HgZn2Te3 (space group I-4m2) | DFT (PBEsol) | formation energy: -0.3 eV/atom
AlB2-type tantalum diboride | DFT (r2SCAN) | resistivity times mean free path, ρλ (in the basal plane): 5.806 10⁻¹⁶ Ω m² | resistivity times mean free path, ρλ (along c): 5.521 10⁻¹⁶ Ω m²
cuprite copper(I) oxide | DFT (PBEsol) | hole mass (harmonic mean over directions): 0.345 m_e; vs expt.: hole mass = 0.58 m_e (cuprite)
InAl2N3 (space group #119) | optB88-vdW (remark: doubtful) | hole mass (harmonic mean over directions): 0.516 m_e
antifluorite Na2S (space group Fm-3m), -2% biaxial strain in the (001) plane | DFT (PBEsol) | computed smallest direct gap: 2.498 eV
NaCl-type barium selenide | rev-vdW-DF2 | computed smallest direct gap: 2.108 eV; vs expt.: smallest direct gap = 3.66 eV (NaCl type, single crystal, 2 K, direct gap at X point)
B3 aluminum phosphide, under 3 GPa pressure | PET-MAD-S 1.6 (machine-learned potential) | volume: 20 Å³/atom
rock salt magnesium sulfide, under 10 GPa pressure | PW91 | volume: 16 Å³/atom; vs expt.: MgS (Fm-3m) at ambient pressure: volume = 17.61 Å³/atom (diffraction)
dicalcium nitride (space group #166), biaxially strained by +1.5% in the (0001) plane | DFT (PBEsol) | strain normal to the (0001) plane: -0.331 %
Pb2Si (space group #225) | DFT (LDA) | volume: 28 Å³/atom
half-Heusler titanium nickel tin | DFT (PBEsol) | shear modulus (Hill average): 74.00 GPa | Young's modulus (Hill average): 188.3 GPa | elastic constant C11: 243.6 GPa | elastic constant C12: 84.98 GPa | elastic constant C44: 70.66 GPa | highest zone-centre vibration of the computed cell: 265.6 cm⁻¹; vs expt.: shear modulus = 67.5 GPa (half-Heusler, isotropic polycrystal, printed as c44, RUS), Young's modulus = 171.6 GPa (half-Heusler, polycrystal, RUS)
HfSiC2 (space group #156), biaxially strained by -1.6% in the (0001) plane | HSE06@PBE | computed smallest direct gap: 1.729 eV
Na4H3Cl (space group #221) | PET-OMAD-S (machine-learned potential) | bulk modulus: 24 GPa
Mo2NbCN2 (space group I4mm) | DFT (PBE) | density of states within about 0.2 eV of the Fermi level: 0.547 states/eV per atom
Mg2PI (space group #166) | DFT (PBEsol) | density: 3.704 g/cm³ | mean distance to the nearest neighbour: 2.730 Å | lattice constant a: 3.975 Å | lattice constant c: 20.30 Å | mean distance from the Mg site to its 3 nearest neighbours: 2.579 Å
ZrWAlC (space group P63mc), on the lattice of NbWAlC | WC | computed band gap: 0.0 eV
TaTi3C4 (space group #221) | DFT (PBE) | transverse speed of sound in a polycrystal: 5.132 km/s | elastic Debye temperature: 771.9 K
soda niter (sodium nitrate), under 5 GPa pressure | MACE-MPA-0 (machine-learned potential) | volume: 12 Å³/atom; vs expt.: NaNO3 (R-3c) at ambient pressure: volume = 12.50 Å³/atom (diffraction)
TiWAl6 (space group #65) | DFT (PBEsol) (remark: without LO-TO splitting) | highest zone-center phonon frequency: 403 cm-1
2H-tin disulfide (space group #164) | LDA+SOC | computed smallest direct gap: 1.482 eV; vs expt.: smallest direct gap = 2.88 eV (CdI2 type, single crystal, forbidden direct transitions, optical absorption)
4H-Ag (space group P63/mmc), at 2.5 GPa | DFT (r2SCAN) | resistivity times mean free path, ρλ (in the basal plane): 8.452 10⁻¹⁶ Ω m² | resistivity times mean free path, ρλ (along c): 8.682 10⁻¹⁶ Ω m²
Ag2Ga3 (space group #164) | DFT (PBEsol) | volume: 18 Å³/atom
InCu (space group #129) | rev-vdW-DF2 | computed band gap: 0.0 eV
Zn2SSe (space group P-4m2), -2% biaxial strain in the (001) plane | DFT (LDA) | volume: 20 Å³/atom